Computed values

Ge8SSe7 (Pm, monoclinic), -2.4% biaxial strain parallel to (001) by LDA => volume 20.4 Å³/atom
VTaK2O6 (Fm-3m, cubic) by PET-OMAD-S (machine-learned potential) => volume 11.7 Å³/atom
fcc Fe (Fm-3m) by r2SCAN (remark: not the ground state; doubtful) => volume 12.2 Å³/atom [experiment: volume = 11.58 Å³/atom (diffraction)]
Sc2InGaN4 (Pmmm) by LDA => volume 10.9 Å³/atom